DFT (PBEsol) gives Mo3Ag in Cmmm a lowest zone-centre optic mode frequency (negative when imaginary) of 23.31 cm^-1, a λe-ph of 0.589 and a mean free path le of conduction electrons at 300 K of 6.803 nm.
SevenNet-l3i5 (machine-learned potential) predicts that Cu2CdSnTe4 in I-42m has a volume per atom of 31 Å3/atom.
SevenNet-0 (machine-learned potential) predicts that MoRu2Al in P4/mmm has a lowest zone-centre optic mode frequency (negative when imaginary) of 87.30 cm^-1.
DFT (r2SCAN) predicts that wurtzite magnesium oxide has an electron effective mass m* of 0.37 mₑ.
DFT (PBEsol) predicts that Cs2AgSbCl6 double perovskite in Fm-3m has a volume per atom of 30 Å3/atom. Experimentally, it has a volume of 30.32 Å³/atom (213 K, diffraction).
DFT (PBEsol) predicts that CaCu2Si2 in I4/mmm (remark: without LO-TO splitting) has a highest optical phonon frequency at Γ of 406 cm^-1.
GLLB-SC predicts that GaN3Sc2 in #139 has a hole conductivity effective mass (directional harmonic mean) of 0.433 mₑ.
GFN1-xTB (tight binding) predicts that CGe2Si in #115 ((001) in-plane biaxial strain of +1.5%) has a volume per atom of 18 Å3/atom.
LAK gives cubic barium fluoride a volume per atom of 20 Å3/atom. In the lab, it shows a volume of 19.86 Å³/atom (diffraction).
PET-OMAD-S (machine-learned potential) gives Li5Mg3 in #65 an E_f of 0.0 eV atom⁻¹.
DFT (PBE) predicts that kotulskite (palladium monotelluride) in #194 ((0001) in-plane biaxial strain of +1.5%) has a computed band gap Eg of 0.0 eV. As measured, unstrained PdTe (NiAs type, P63/mmc) has a band gap of 0 eV (a metal, no gap).
DFT (PBE) predicts that rock-salt lithium fluoride ((111) in-plane biaxial strain of +1%) (remark: doubtful) has a hole conductivity effective mass (directional harmonic mean) of 2.422 mₑ.